First-principles data

Q: What does PBEsol give for SrAg2S2 (I41/amd) (+1% uniaxial strain along [110]) (remark: without LO-TO splitting)?
A: The highest Γ-point phonon frequency is 350 cm-1.

Task: estimate the HSE06 result for hexagonal Gd2O3 ((10-10) in-plane biaxial strain of -3.6%) (remark: without LO-TO splitting).
Answer: highest Γ-point phonon frequency 502 cm-1
When unstrained Gd2O3 (Ia-3) is measured, the highest zone-centre phonon is 569 cm⁻¹ (powder, Raman).

Q: What does r²SCAN+D3(BJ) give for orthorhombic Y2S2BrI (Pmm2, no. 25) (remark: without LO-TO splitting)?
A: The highest Γ-point phonon frequency is 314 cm-1.

Q: What does MACE-MPA-0 (machine-learned potential) give for cubic AuNiSb (F-43m, no. 216) (remark: without LO-TO splitting)?
A: The highest Γ-point phonon frequency is 163 cm-1.

Q: What does r²SCAN give for monoclinic RhPt5 (C2/m, no. 12) (remark: without LO-TO splitting)?
A: The highest Γ-point phonon frequency is 207 cm-1.

Task: estimate the PBEsol result for Ru2IrAg (Pmmm) (remark: without LO-TO splitting).
Answer: highest Γ-point phonon frequency 212 cm-1

Q: What does PBEsol give for tetragonal Au3P2 (P-4m2, no. 115) (remark: without LO-TO splitting)?
A: The highest Γ-point phonon frequency is 260 cm-1.

Task: estimate the PET-OMAD-S (machine-learned potential) result for triclinic Sn3As2SeS5 (P1, no. 1) ((010) in-plane biaxial strain of -0.5%) (remark: without LO-TO splitting).
Answer: highest Γ-point phonon frequency 340 cm-1